* TcMoO₅ (Pnma, no. 62): r²SCAN+U density 4.37 g/cm³, energy above competing phases 77 meV/atom
* BaLi₂GeS₄ (I-42m, no. 121): r2SCAN density 3.23 g/cm³, energy above competing phases -23 meV/atom, cohesive energy 4.07 eV/atom; vs lab value: density 3.303 g/cm³ (tetragonal, calculated from X-ray cell)
* HfPbTl₂Se₄ (C2/c, no. 15): r2SCAN volume 29 Å³ per atom; vs lab value: volume 27.82 Å³/atom (296 K, diffraction)
* SmFe4Al8 (I4/mmm): r2SCAN (remark: 4f levels left out) calculated band gap 0.0 eV
* MoO₃ (P-1, no. 2): r²SCAN+rVV10 density 4.51 g/cm³, energy above competing phases 40 meV/atom, cohesive energy 5.69 eV/atom; vs lab value: MoO3 (Pnma): density 4.69 g/cm³ (298 K); MoO3 (orthorhombic, Pnma): cohesive energy 2136 kJ/mol (atomization energy at 0 K)
* K₂B₁₂H₁₂ (Fm-3, no. 202): DD-r²SCANH excess of the least direct gap over the band gap by DD-r2SCANH 0.05 eV
* AlV₃ (Pm-3n, no. 223), spin polarisation off: r2SCAN density 5.46 g/cm³, cohesive energy 4.56 eV/atom, states at Fermi level 2.10 per eV per atom
* gamma-BeLi₂SiO₄: PBE magnetic moment 0.0 μB per atom
* AuAg₂Rb₃P₂ (C2/m, no. 12): r2SCAN magnetic moment 0.0 μB per atom
* CsAu (Pm-3m): r²SCAN+rVV10 volume 37 Å³ per atom; vs lab value: volume 38.60 Å³/atom (293 K, diffraction)
* K₃SbSe₄ (R3c, no. 161): PBE calculated band gap 1.4 eV
* Sr3Fe2O5(OH)2·2H2O (C2): r²SCAN+rVV10 volume 11 Å³ per atom
* SnRa₂Na₄As₄ (P6₃cm, no. 185): r²SCAN+rVV10 mass that the first step takes up as O2 0.9 %
* AlSeCl (Pnnm, no. 58), gap: G0W0, wavelength: 589, thickness: 500: an independent-particle absorption spectrum (r²SCAN+rVV10, shifted to G0W0's gap) calculated height of the onset of absorption above the band gap 0.33 eV, refractive index at 589 nm 1.96, birefringence at 589 nm 0.089
* Mo₂Ta₃C₄ (R-3m, no. 166): r2SCAN bulk modulus 314 GPa
* α-AlLiO₂: r²SCAN+D4 magnetic moment 0.0 μB per atom